PBEsol gives Ga4Al4As7Sb [Pm] a volume of 23.5 Å³/atom.

PBE predicts that cubic zinc telluride [F4̄3m] (-0.5% (001) biaxial strain) has a strain-induced change in total energy of 0.500 meV atom⁻¹ and a mean in-plane normal stress in the tension-positive convention of -0.295 GPa.

PBE0 gives rutile ferrous fluoride (constrained to the MnF₂ lattice) a calculated band gap of 4.28 eV.

r2SCAN gives anti-K2NiF4-type Ba₄Sb₂O a lattice constant a of 5.275 Å, a unit cell dimension c of 18.36 Å, a density of 5.257 g cm⁻³, a mean NN distance of 3.032 Å, a distance from oxygen to the closest atom in its first coordination shell of 2.638 Å and a d_max from O to its first coordination shell of 2.638 Å. In the lab, it shows a = 5.116, c = 17.946 Å (diffraction).

PBEsol gives a sheet of GeBi2Te4 (+1% biaxial strain in its plane) a minimum optical phonon frequency ω_min at the Γ point (imaginary modes negative) of 28.62 cm^-1.

PET-OMAD-S (machine-learned potential) gives monoclinic ordered Si₀.₅Ge₀.₅ [Pm] (+1% (001) biaxial strain) a volume of 21.6 Å³/atom.

PBEsol gives tetragonal Zn₂FeRu [P4/mmm] (at 6 GPa) (remark: doubtful) a net magnetic moment μ of 0.80 μB per atom.

PBE+D3(BJ) predicts that orthorhombic NaSbSTe [Pmm2] has a N(E) within ~0.4 eV of EF of 0.243 states/eV per atom.